Computed values

Measurements on unstrained ZrO2 (tetragonal, P42/nmc) find a band gap of 5.8 eV. DFT (LDA) gives ZrO2 (P42/nmc) (-1.5% biaxial strain in the (110) plane) a calculated VBM–CBM gap of 3.86 eV. PW91 predicts that AgAl (P6̄m2, #187) (-0.8% biaxial strain in the (0001) plane) has a calculated VBM–CBM gap of 0.00 eV. DFT-PBE predicts that a free-standing 2D crystal of TiSnS₄ (+2.4% biaxial strain in its plane) has a calculated VBM–CBM gap of 0.25 eV. DFT-r2SCAN gives K₂SnCSiO₇ (P2₁/m, #11) a calculated VBM–CBM gap of 3.95 eV. HSE06@PBE predicts that Pb₂ZrSnO₆ (Amm2, #38) (-2.25% biaxial strain in the (100) plane) has a calculated VBM–CBM gap of 3.31 eV. DFT-r2SCAN predicts that Ag₃In₅Sn₃Sb (Amm2, #38) has a calculated VBM–CBM gap of 0.00 eV. DFT-PBE gives Sr₂AlNbO₆ (P4/mmm, #123) a calculated VBM–CBM gap of 0.58 eV. DFT-PBE predicts that In₂AlP₃ (P3m1, #156) (on the lattice of In2AlAs3) has a calculated VBM–CBM gap of 0.37 eV. Experiment gives H2CdO2 (P-3m1) a band gap of 4.45 eV (nanostructure, 40 nm, optical absorption). HSE06@PBE gives monoclinic H₂CdO₂ (-1% uniaxial strain along [100]) a calculated VBM–CBM gap of 3.24 eV. DFT (LDA) gives LiAgAu₂Br₈ (P1̄, #2) a calculated VBM–CBM gap of 0.24 eV. rVV10 gives Mo₄S₅Se₃ (Pm, #6) (Pm order with 25% unlike pairs) a calculated VBM–CBM gap of 0.60 eV. HSE06@PBE gives MoSeTe (R3m, #160) (+1% biaxial strain in the (0001) plane) a calculated VBM–CBM gap of 0.88 eV. DFT (LDA) predicts that NaSrP (P-62m) (+0.5% biaxial strain in the (0001) plane) has a calculated VBM–CBM gap of 1.02 eV. GW (G0W0@PBE) predicts that Pb₂AlTaO₆ (P4/mmm, #123) has a calculated VBM–CBM gap of 2.81 eV. DFT-PBEsol gives stannite CuZn₂GaS₄ (+1.5% uniaxial strain along [001]) a calculated VBM–CBM gap of 1.30 eV. DFT-PBEsol predicts that Pb3ZrTi2O9 (Cmm2) (+3.6% uniaxial strain along [010]) has a calculated VBM–CBM gap of 2.05 eV. HSE03 gives MgCdZnO₃ (Cm, #8) a calculated VBM–CBM gap of 2.19 eV. HSE06@PBE gives high-temperature tetragonal NbPO₅ (-3% biaxial strain in the (001) plane, other dimensions held) a calculated VBM–CBM gap of 5.42 eV. DFT-PBEsol gives WMo₃ (P2/m, #10) (+1.2% uniaxial strain along [001]) a calculated VBM–CBM gap of 0.00 eV. DFT-PBE gives Ca₂NH (P3̄m1, #164) a calculated VBM–CBM gap of 1.65 eV. DFT-r2SCAN predicts that Pb₉Si₇ (Cm, #8) (on the lattice of Sn9Si7) has a calculated VBM–CBM gap of 0.00 eV. HSE06+D3(BJ)-ATM predicts that Zr₂N₂O (C2/m, #12) has a calculated VBM–CBM gap of 2.89 eV. GW (G0W0@PBE) gives Cd₂HgZnS₄ (P3m1, #156) (+1.6% biaxial strain in the (0001) plane) a calculated VBM–CBM gap of 1.20 eV. When unstrained LaAlO3 (amorphous) is measured, the band gap is 5.6 eV. HSE06@PBE predicts that cubic LaAlO3 (Pm-3m) (+3% uniaxial strain along [110], other dimensions held) has a calculated VBM–CBM gap of 4.85 eV. DFT-PBE gives MoReSn₂S₈ (P3m1, #156) (-3% biaxial strain in the (0001) plane) a calculated VBM–CBM gap of 0.00 eV. DFT-PBEsol gives Ba₃ZrSn₂O₉ (P4/mmm, #123) (-1.2% biaxial strain in the (001) plane) a calculated VBM–CBM gap of 1.05 eV. DFT (LDA) gives InGaAlSb₃ (Imm2, #44) a calculated VBM–CBM gap of 0.29 eV. HSE03 gives SnSi₃Ge₄ (I4̄2m, #121) a calculated VBM–CBM gap of 0.85 eV. LDA+U predicts that CuGaW₂O₈ (P2, #3) (+0.75% shear strain between [001] and [010]) has a calculated VBM–CBM gap of 0.95 eV. DFT-PBEsol predicts that PbHfS3 (Pnma) (-1.5% uniaxial strain along [010]) has a calculated VBM–CBM gap of 1.09 eV. As measured, GaAlO3 (alloy, R-3c) has a band gap of 6.45 eV (film, XPS energy-loss onset). PBE0@PBE predicts that GaAlO₃ (Cm, #8) (+1.5% biaxial strain in the (001) plane, other dimensions held) has a calculated VBM–CBM gap of 5.49 eV. DFT-PBEsol gives GeSi₂O₆ (C2, #5) (+1.6% uniaxial strain along [001], other dimensions held) a calculated VBM–CBM gap of 4.49 eV.